DFT results

- ordered HfS1.25Se0.25Te0.5 (Pm), two-dimensional structure, 1-layer-thick film: SevenNet-l3i5 (machine-learned potential) (remark: doubtful: it includes the strain energy of another functional's geometry) energy of formation -1.37 eV/atom
- Ag2BiInS4 (Pmn21): PET-MAD-S 1.6 (machine-learned potential) energy of formation -0.41 eV/atom
- Sr2CaMgCl8 (Immm): PBEsol energy of formation -2.31 eV/atom
- TiRhSi (Pnma): r2SCAN energy of formation -1.03 eV/atom
- ordered Al0.25In0.5Ga0.25P0.75Sb0.25 (Pm): LDA energy of formation -0.25 eV/atom
- PuGa2 (Fd-3m): r2SCAN energy of formation -0.57 eV/atom; vs experiment: PuGa2 (P6/mmm): formation enthalpy = -0.6562 eV/atom (solution calorimetry)
- HfTiTe2 (P-62m): LDA (remark: doubtful: it includes the strain energy of another functional's geometry) energy of formation -0.73 eV/atom
- ScInZnSe3 (Cmcm): r2SCAN energy of formation -1.15 eV/atom
- MgScCu2 (Fm-3m): PBEsol energy of formation -0.20 eV/atom
- BaAgSi (Immm): HSE06 (remark: doubtful: it includes the strain energy of another functional's geometry) energy of formation -0.32 eV/atom
- BaPd2Au (R-3m): LDA (remark: doubtful: it includes the strain energy of another functional's geometry) energy of formation -0.46 eV/atom
- Au3Sb2 (Ibam): PET-OMAD-S (machine-learned potential) energy of formation 0.01 eV/atom
- Cd2HgTe3 (Cc): PET-OMAD-S (machine-learned potential) energy of formation -0.29 eV/atom
- Zr3Ti4As4 (Immm): LDA (remark: doubtful: it includes the strain energy of another functional's geometry) energy of formation -0.98 eV/atom
- ordered CdSe0.5Te0.5 (Pmc21): PBEsol energy of formation -0.46 eV/atom
- LaYNiCu (F-43m): MS1 (remark: doubtful: it includes the strain energy of another functional's geometry) energy of formation -0.20 eV/atom
- Ag3BiTe4 (Pmn21): HSE06 (remark: doubtful: it includes the strain energy of another functional's geometry) energy of formation -0.07 eV/atom
- ordered SnSTe0.5Se0.5 (Pmc21): rev-vdW-DF2 energy of formation -0.33 eV/atom
- ScTiPt (P-62m): PBEsol energy of formation -0.85 eV/atom
- Y2NbVO8 (I-4m2): HSE06 energy of formation -3.24 eV/atom
- Ca2Zn7Cu5Ge4 (Fmm2): PBEsol energy of formation -0.21 eV/atom
- V6Cu3Ag (Amm2): SOGGA (remark: doubtful: it includes the strain energy of another functional's geometry) energy of formation 0.08 eV/atom
- Fe9Mo3Co2 (Amm2): MACE-MPA-0 (machine-learned potential) energy of formation 0.09 eV/atom
- Cs4PdPtTe4 (C2/m): r2SCAN energy of formation -0.98 eV/atom
- Tl5AgO2S (P4/mmm): MACE-MPA-0 (machine-learned potential) energy of formation -0.31 eV/atom
- GaAl3N3As (P3m1): PBEsol energy of formation -0.71 eV/atom
- Mg2Ga2Al3 (C2/m): vdW-DF-cx (remark: doubtful: it includes the strain energy of another functional's geometry) energy of formation -0.06 eV/atom
- Ta6Ru5Rh (C2/m): PET-OMAD-S (machine-learned potential) energy of formation -0.37 eV/atom
- Pb3S2Se (P21/m): HSE06 (remark: doubtful: it includes the strain energy of another functional's geometry) energy of formation -0.57 eV/atom
- ordered Cs2Sr0.5Ca0.5MgBi2 (I-42m): PET-MAD-S 1.6 (machine-learned potential) energy of formation -0.77 eV/atom
- MnNi6Sb (P-6m2): SevenNet-l3i5 (machine-learned potential) (remark: not the ground state) energy of formation -0.10 eV/atom
- beta-HfMo2O8 (C2/c): PBEsol energy of formation -2.43 eV/atom